Computed values

According to PET-OMat-S (machine-learned potential), trigonal FePtNi4 (space group P3m1) ((0001) in-plane biaxial strain of +1%) has a volume of 12.2 Å³ per atom.
According to PET-MAD-S 1.6 (machine-learned potential), triclinic CsTlAs2F12 (space group P-1) ((001) in-plane biaxial strain of -1.2%) has a volume of 15.9 Å³ per atom.
At the GGA-PBE level, γ-TiFeH2 (space group Cmmm) shows a volume of 7.6 Å³ per atom. In the lab, TiFeH2 (P2/m) shows a volume of 7.78 Å³/atom (diffraction).
At the PET-OMat-S (machine-learned potential) level, monoclinic InGa3O6 (space group Cm) (-1% axial strain in the [001] direction) shows a volume of 11.8 Å³ per atom.
At the DFT-LDA level, CoPbH3 (space group Cmcm) shows a volume of 10.3 Å³ per atom.
According to DFT-LDA, trigonal Al3P2As (space group P3m1) has a volume of 20.8 Å³ per atom.
At the SevenNet-l3i5 (machine-learned potential) level, cubic CdHgV4O8 (space group F-43m) (remark: not the ground state) shows a volume of 12.6 Å³ per atom.
According to BLYP, cubic Y3TlZnP4 (space group P-43m) (at 3 GPa) has a volume of 29.7 Å³ per atom.
According to PBE+D3(BJ), trigonal CdZnAsCl (space group P3m1) has a volume of 27.1 Å³ per atom.
According to GGA-PBEsol, ZnAl7 (space group P4/mmm) has a volume of 16.0 Å³ per atom.
According to r²SCAN, KLaHfTiO6 (space group F-43m) (at 2 GPa) has a volume of 12.7 Å³ per atom.
At the GGA-PBE level, PbSi3C2Ge2 (space group Pm) (+2% uniaxial strain along [001]) shows a volume of 17.7 Å³ per atom.
According to PET-OMAD-S+D3(BJ) (machine-learned potential), hexagonal LiCaP (space group P-62m) has a volume of 17.8 Å³ per atom.
At the GGA-PBE level, BaZrAl4Ge4 (space group P2/m) (-1.5% biaxial strain in the (001) plane) shows a volume of 21.9 Å³ per atom.
According to r2SCAN+SOC, SnWO5 (space group Pmc21) (+1% uniaxial strain along [001]) has a volume of 15.9 Å³ per atom.
At the GGA-PBE level, rhombohedral AlBPSb (space group R3m) shows a volume of 19.8 Å³ per atom.
At the GGA-PBEsol level, orthorhombic SnSiC2 (space group Pmm2) shows a volume of 14.7 Å³ per atom.
At the r²SCAN level, BaSr2MgSi2O8 (space group P-3m1) shows a volume of 13.1 Å³ per atom.
According to CHGNet 0.3.0 (machine-learned potential), Nb6CP5 (space group P2/m) has a volume of 15.7 Å³ per atom.
According to MACE-MPA-0 (machine-learned potential), orthorhombic Ti3SnO8 (space group Immm) has a volume of 11.2 Å³ per atom.
At the MACE-MPA-0+D3(BJ) (machine-learned potential) level, rhombohedral InGaAl2O6 (space group R3) shows a volume of 9.8 Å³ per atom.
According to rev-vdW-DF2, WMo3Te8 (space group Pmm2) (-0.5% uniaxial strain along [100]) has a volume of 25.3 Å³ per atom.
According to rSCAN, tetragonal VN (space group P4/nmm) has a volume of 8.6 Å³ per atom. Experimentally, VN (Fm-3m) has a volume of 8.82 Å³/atom (293 K, diffraction).
According to PET-MAD-S 1.6 (machine-learned potential), CuZnTlSb2 (space group Pmmm) has a volume of 25.2 Å³ per atom.